Simulation summary

## indium(III) telluride in No. 44
r2SCAN+rVV10 results
band gap pressure coefficient: 44.6 meV/GPa
theoretical dE_g/d ln V: -1.10 eV
theoretical rate of change of the minimum vertical gap with the natural logarithm of volume: -0.75 eV
inverse volume compressibility: 24.7 GPa

## ReO3-type aluminum fluoride
r²SCAN results
band gap pressure coefficient: 53.8 meV/GPa
theoretical dE_g/d ln V: -7.33 eV
theoretical rate of change of the minimum vertical gap with the natural logarithm of volume: -8.25 eV
inverse volume compressibility: 136 GPa
expt.: AlF3 (R-3c): bulk modulus = 53.06 GPa (powder, 295 K, diamond-anvil X-ray diffraction)